Computed values

We ran DFT-PBEsol on Hg2IrCu3 (R-3m) and found that its mean atomic volume is 14.9 Å3/atom. When YScIn2N4 (P2/m) is calculated with mBEEF, the mean atomic volume is 12.8 Å3/atom. When HfNbPd (P4/nmm) is calculated with DFT-PBEsol, the mean atomic volume is 17.6 Å3/atom. We ran DFT-PBEsol on CdHg2Zn2O5 (R3m) and found that its mean atomic volume is 14.5 Å3/atom. When NaLi2MoF6 (R-3) is calculated with DFT-PBEsol, the mean atomic volume is 12.0 Å3/atom. We ran DFT-PBEsol on CoGe (Pnma) (-3% biaxial strain in the (010) plane) and found that its mean atomic volume is 12.7 Å3/atom. When MgSbS (Pmn2_1) is calculated with MACE-MPA-0 (machine-learned potential), the mean atomic volume is 23.2 Å3/atom. When Ti2Rh2AsP (P-4m2) is calculated with PET-OMAD-S (machine-learned potential), the mean atomic volume is 15.9 Å3/atom. We ran PET-MAD-S 1.6 (machine-learned potential) on Cs2LaBiTe4 (P2/m) and found that its mean atomic volume is 42.3 Å3/atom. We ran DFT (LDA) on PdNiGe (P4/nmm) and found that its mean atomic volume is 13.0 Å3/atom. When SrBiBO4 (C2/m) is calculated with r²SCAN+D3(BJ)-ATM, the mean atomic volume is 14.0 Å3/atom. We ran DFT (LDA) on TlCu3S2 (C2/m) and found that its mean atomic volume is 16.6 Å3/atom. We ran HSE12 on Ag2ZnSe4 (I4_1/a) and found that its mean atomic volume is 21.8 Å3/atom. When 3C-silicon carbide (F-43m) is calculated with TM, the mean atomic volume is 10.2 Å3/atom. In the lab, it shows a volume of 10.35 Å³/atom (diffraction). When K2YBiTe4 (P2/m) is calculated with DFT-r2SCAN, the mean atomic volume is 36.5 Å3/atom. We ran HSE12s on Pd2Ni4ZnCd5 (I4/mmm) (at 4.5 GPa) and found that its mean atomic volume is 14.6 Å3/atom. When LaGaOSe2 (Aem2) is calculated with DFT-r2SCAN, the mean atomic volume is 21.7 Å3/atom. When zinc-blende AlP (F-43m) (+1% biaxial strain in the (110) plane) is calculated with WC, the mean atomic volume is 20.8 Å3/atom. When HfTi3Se8 (P1) is calculated with SevenNet-0+D3(BJ) (machine-learned potential) (remark: doubtful: it relaxed to a cell whose proportions differ from the given one's by over 8%), the mean atomic volume is 20.3 Å3/atom. We ran SevenNet-l3i5+D3(BJ) (machine-learned potential) on zinc-blende BeS (F-43m) and found that its mean atomic volume is 13.9 Å3/atom. We ran BEEF-vdW on LaRu2Si2B (P4/mmm) and found that its mean atomic volume is 15.8 Å3/atom. We ran PET-OMAD-S+D3(BJ) (machine-learned potential) on Na2Li2CaP2 (R-3m) (-1.6% uniaxial strain along [1-100]) and found that its mean atomic volume is 17.8 Å3/atom. When B2 VRu (Pm-3m) is calculated with rev-vdW-DF2, the mean atomic volume is 13.3 Å3/atom. Measurements on VRu (Pm-3m) find a volume of 13.37 Å³/atom (diffraction). When BaPtSn (P-6m2) is calculated with PET-MAD-S 1.6 (machine-learned potential), the mean atomic volume is 30.2 Å3/atom.